| Compound | Space group | Case | Method | Remark | Result | experimental value |
|---|---|---|---|---|---|---|
| palladium silicide PdSi | #216 | - | PBEsol | - | E_form -0.02 eV per atom | PdSi (Pnma): formation enthalpy = -57.8 kJ/mol |
| PdPt4Ni3 intermetallic | #139 | - | MACE-MPA-0 (machine-learned potential) | without LO-TO splitting | highest phonon wavenumber at q = 0 (without LO–TO splitting) 224 cm^-1 | - |
| In2Ge2O7 | C2/m | at 9 GPa | MACE-MPA-0+D3(BJ) (machine-learned potential) | - | G_VRH 49.72 GPa; polycrystalline Young's modulus (Hill) 135.3 GPa; ν (Hill average) 0.360; vL (polycrystal) 6.207 km/s; transverse acoustic velocity vT in polycrystalline form 2.900 km/s; Debye characteristic temperature from elastic data 419.6 K | - |
| Cs2 F6 Si1 | #225 | - | r²SCAN | without LO-TO splitting | highest phonon wavenumber at q = 0 (without LO–TO splitting) 719 cm^-1 | highest zone-centre phonon = 723 cm⁻¹ (powder, infrared absorption in Nujol mull) |